First-principles data

orthorhombic Ti$_2$AlLiO$_6$ [Pmm2, #25]
functional: DFT (PBEsol)
remark: doubtful: two programs disagree under PBEsol
hole effective mass m$_h$* harmonically averaged over directions: 2.060 m_0

Ga2SeS [P-6m2], -1.2% biaxial strain in the (0001) plane
functional: rev-vdW-DF2
CBM effective mass: 0.17 m_0

trigonal Al$_2$CuNi [P3m1, #156]
functional: SevenNet-0 (machine-learned potential)
C$_{44}$: 32.43 GPa
Poisson's ratio (Voigt–Reuss–Hill average): 0.380
longitudinal acoustic velocity (polycrystalline average): 5.909 km/s
shear sound speed (polycrystalline): 2.596 km/s
elastic Debye temperature θ$_D$: 366.1 K

orthorhombic Cu$_5$Pt [Cmmm, #65], -1% uniaxial strain along [001]
functional: DFT (PBEsol)
electronic density of states near the Fermi level (within about 0.2 eV): 0.315 states/eV per atom
strain energy: 0.428 meV/atom
σ$_{uniaxial}$ (tensile > 0): -1.008 GPa

rhombohedral LuRbS$_2$ [R-3m, #166]
functional: HSE06@PBE
computed energy gap: 3.4 eV
experiment: LuRbS2 (R-3m): band gap = 4.0 eV (doped, band edge in photoluminescence excitation)

cubic SnTiBa$_2$O$_6$ [Fm-3m, #225], at 3 GPa
functional: rigid-ion Morse (force field)
volume per atom: 13 Å³/atom

CsCl-type LaHg [Pm-3m], -1.5% biaxial strain in the (001) plane
functional: DFT (PBEsol)
volume per atom: 28 Å³/atom
experiment: unstrained LaHg (Pm-3m): volume = 28.25 Å³/atom (diffraction)

orthorhombic ordered Hf$_{0.75}$Zr$_{0.25}$C [Cmmm, #65]
functional: DFT (PBEsol)
lattice constant a: 6.536 Å
length of lattice vector b: 9.242 Å
cell length c: 3.269 Å
D$_{calc}$: 11.35 g cm⁻³
mean distance to the closest neighbouring atom: 2.305 Å
shortest center-to-vertex distance in the Hf coordination polyhedron: 2.299 Å

orthorhombic ZnAg$_6$Si [Pmm2, #25]
functional: r2SCAN meta-GGA
volume per atom: 17 Å³/atom

tetragonal Cu$_3$Ba$_2$LuO$_6$ [P4/mmm, #123], +2.4% uniaxial strain along [001]
functional: DFT (PBE)
volume per atom: 15 Å³/atom
experiment: unstrained Cu3Ba2LuO6 (P4/mmm): volume = 14.55 Å³/atom (diffraction)

monoclinic MoW$_2$Ge$_3$Si$_3$ [Cm, #8]
functional: DFT (PBE)
volume per atom: 15 Å³/atom

trigonal Al$_6$CoRu$_3$ [P3m1, #156]
functional: r2SCAN meta-GGA
remark: doubtful: it includes the strain energy of another functional's geometry
ΔE$_f$: -0.5 eV per atom

hexagonal ordered Ta$_{0.5}$Nb$_{0.5}$C [P-6m2, #187]
functional: PET-MAD-S 1.6 (machine-learned potential)
polycrystalline shear modulus in the Voigt-Reuss-Hill approximation: 86.70 GPa
E$_{Hill}$: 230.9 GPa
C$_{11}$: 406.9 GPa
C$_{12}$: 116.9 GPa
C$_{13}$: 115.0 GPa
C$_{33}$: 571.4 GPa

monoclinic ordered W$_{0.25}$Mo$_{0.75}$ [P2/m, #10]
functional: DFT (PBEsol)
bulk modulus B$_0$: 291 GPa

tetragonal NiO (nickel monoxide) [P4$_2$/mmc, #131], -1% uniaxial strain along [100]
functional: DFT-LDA
volume per atom: 9 Å³/atom
experiment: unstrained NiO (Fm-3m): volume = 9.08 Å³/atom (diffraction)

rhombohedral ordered In$_{0.6}$Al$_{0.4}$P [R3m, #160]
functional: DFT (PBE)
remark: without LO-TO splitting
ω$_{max}$(Γ): 439 cm⁻¹

orthorhombic SnWO$_4$, +1.2% biaxial strain in the (010) plane
functional: DFT (PBEsol)
strain energy: 1.631 meV/atom
mean in-plane stress σ$_∥$ (positive = tensile): 1.882 GPa

anatase titania
functional: RPBE
computed energy gap: 2.1 eV
experiment: band gap = 3.2 eV (anatase)

orthorhombic Ga$_2$NiLa [Cmmm, #65]
functional: DFT (PBE)
lattice constant a: 4.269 Å
length of lattice vector b: 17.73 Å
cell length c: 4.249 Å
D$_{calc}$: 6.961 g cm⁻³
mean distance to the closest neighbouring atom: 2.646 Å
shortest center-to-vertex distance in the Ga coordination polyhedron: 2.428 Å

orthorhombic TiZr$_2$HfO$_8$ [C222, #21], +0.8% uniaxial strain along [001]
functional: DFT (PBEsol)
strain energy: 0.356 meV/atom
σ$_{uniaxial}$ (tensile > 0): 1.009 GPa

spinel CdAl2O4 [Fd-3m], -0.8% uniaxial strain along [001]
functional: MACE-MPA-0 (machine-learned potential)
volume per atom: 11 Å³/atom

GaTe (gallium(II) telluride), 2D slab
functional: DFT (PBEsol)
minimum optical phonon frequency ω$_{min}$ at the Γ point (imaginary modes negative): 43.07 cm⁻¹

monoclinic Ga$_4$Cu$_4$Gd$_3$ [Cm, #8]
functional: PBE+U
volume per atom: 19 Å³/atom

cubic perovskite barium titanium oxide, +1.5% uniaxial strain along [001]
functional: WC
CBM effective mass: 0.58 m_0
experiment: BaTiO3 (P4mm): electron mass = 6.5 m_e (n-type)

trigonal Li$_2$HfF$_6$ (lithium hexafluorohafnate) [P-31m, #162]
functional: DFT-LDA
remark: doubtful
hole effective mass m$_h$* harmonically averaged over directions: 1.905 m_0

cubic CrK$_3$F$_6$ [Fm-3m, #225]
functional: AM05
highest spin moment of any atom: 2.834 Bohr magnetons

monoclinic Al$_7$P$_4$As$_3$ [Cm, #8]
functional: DFT (PBEsol)
mean distance between the aluminum site and the 4 closest atoms: 2.408 Å

TiSn3S4Te4 [C2/m], +1.8% shear strain between [100] and [010]
functional: optB88-vdW
computed energy gap: 0.0 eV

tetragonal WTiN [P4/nmm, #129]
functional: DFT (PBEsol)
D$_{calc}$: 11.60 g cm⁻³
mean distance to the closest neighbouring atom: 2.133 Å
lattice constant a: 3.022 Å
cell length c: 7.706 Å
average Ti-site bond length (first coordination sphere): 2.118 Å

orthorhombic VCuSiO$_4$ [Cmcm, #63]
functional: r2SCAN meta-GGA
highest spin moment of any atom: 1.960 Bohr magnetons

cubic HfSiO$_4$ (hafnium orthosilicate) [F-43m, #216]
functional: GW (G₀W₀@PBE)
computed energy gap: 7.1 eV
experiment: HfSiO4 (amorphous): band gap = 6.0 eV

Zr$_3$Cl$_4$F$_2$, 2D slab, +0.75% uniaxial strain in its plane, at right angles to a shortest lattice vector
functional: PW91
ionization energy: 4.1 eV